{"compound": "Cu8SeO3", "space_group": "F-43m", "method": "PBEsol", "CBM effective mass [m₀]": 0.67}
{"compound": "InGaAl2N4", "space_group": "I-42m", "system": "+2.4% biaxial strain in the (001) plane", "method": "mBEEF", "strain energy per atom [meV atom⁻¹]": 11.18, "mean in-plane normal stress in the tension-positive convention [GPa]": 5.745}
{"compound": "Ti3RuPd4", "space_group": "P4/mmm", "method": "vdW-DF-cx", "electronic density of states near the Fermi level (within about 0.2 eV) [states/eV per atom]": 0.554}
{"compound": "ordered W0.75Mo0.25Ta2", "space_group": "#71", "system": "external pressure of 16 GPa", "method": "HSE06", "electronic density of states near the Fermi level (within about 0.4 eV) [states/eV per atom]": 0.736}
{"compound": "SnCa3Sr3S8", "space_group": "#166", "method": "PBEsol", "Debye characteristic temperature from elastic data [K]": 345.1}
{"compound": "nitrogen(IV) oxide (NO2)", "space_group": "#2", "system": "external pressure of 2 GPa", "method": "LDA", "remark": "without LO-TO splitting", "highest optical phonon frequency at Γ [cm-1]": 1779, "experimental value": "NO2 (Im-3) at ambient pressure: highest zone-centre phonon 1724 cm⁻¹ (Raman)"}
{"compound": "PtIrW2", "space_group": "#139", "method": "HSE12s", "electronic density of states near the Fermi level (within about 0.2 eV) [states/eV per atom]": 0.479, "mean magnitude of the group velocity on the Fermi surface [10⁵ m/s]": 6.209}
{"compound": "α-quartz germanium(IV) oxide", "system": "-3% equibiaxial strain in (0001)", "method": "PBEsol", "static dielectric constant ε0": 6.6, "experimental value": "unstrained GeO2 (phase not stated): static permittivity 7.44 (in the basal plane, 298 K, infrared)"}
{"compound": "lanthanum orthovanadate (LaVO4)", "space_group": "#88", "system": "I41/a before relaxation", "method": "PET-OMAD-S (machine-learned potential)", "remark": "without LO-TO splitting", "highest optical phonon frequency at Γ [cm-1]": 804, "experimental value": "LaVO4 (monazite, P21/c): highest zone-centre phonon 881 cm⁻¹ (infrared)"}
{"compound": "dimagnesium titanate (Mg2TiO4)", "space_group": "#12", "method": "PBEsol", "calculated energy band gap [eV]": 2.74}
{"compound": "Pb3HgS3Se", "space_group": "#47", "method": "PET-OMAD-S (machine-learned potential)", "frequency of the lowest Γ-point optical mode (negative values denote imaginary frequencies) [cm-1]": 10.99}
{"compound": "gallium monophosphide (GaP)", "space_group": "#187", "method": "optB88-vdW", "electronic density of states near the Fermi level (within about 0.2 eV) [states/eV per atom]": 0.431, "mean magnitude of the group velocity on the Fermi surface [10⁵ m/s]": 9.782, "energy relative to zinc blende [meV atom⁻¹]": 549.2}
{"compound": "SnPb3S2Se2", "space_group": "#65", "method": "PET-MAD-S 1.6 (machine-learned potential)", "cell volume per atom [Å3/atom]": 27.7}
{"compound": "SnAgZn2Pd4", "space_group": "#123", "method": "HSE06", "E_form [eV atom⁻¹]": -0.57}
{"compound": "HfCrAg", "space_group": "P4/nmm", "system": "on the lattice of HfNbAg", "method": "PBEsol", "remark": "without LO-TO splitting", "highest optical phonon frequency at Γ [cm-1]": 260}
{"compound": "Sn3S2BrCl", "space_group": "#8", "method": "DD-RSH-CAM+SOC", "calculated energy band gap [eV]": 1.15}
{"compound": "Ag5CuNi2", "space_group": "#10", "method": "LDA", "electronic density of states near the Fermi level (within about 0.4 eV) [states/eV per atom]": 0.707, "largest atomic spin magnetic moment [μB]": 0.002}
{"compound": "GaInSSe", "space_group": "#186", "system": "under +1.5% shear between [1-100] and [0001]", "method": "HISS", "calculated energy band gap [eV]": 2.01}
{"compound": "ThSrCl6", "space_group": "#148", "method": "r2SCAN+D4", "remark": "doubtful", "direction-averaged hole mass mh (harmonic mean) [m₀]": 3.611}
{"compound": "Al3Ru4Ti", "space_group": "#123", "method": "r2SCAN", "electrical resistivity at 300 K [uOhm cm]": 12.7}
{"compound": "Al2Ga3N2P3", "space_group": "#119", "method": "r2SCAN", "E_form [eV atom⁻¹]": -0.56}
{"compound": "K2NiF4-type distrontium titanate", "system": "under +1.2% shear between [110] and [001]", "method": "PBEsol", "static dielectric constant ε0": 63.2, "experimental value": "unstrained Sr2TiO4 (Ruddlesden-Popper n=1, I4/mmm): static permittivity 37.4 (ceramic, 300 K, dielectric measurement)"}
{"compound": "Ca2N2S", "space_group": "C2/c", "method": "HSE06", "E_form [eV atom⁻¹]": -1.09}
{"compound": "HgPbS2", "space_group": "#31", "system": "external pressure of 1 GPa", "method": "LC-ωPBE", "cell volume per atom [Å3/atom]": 27.1}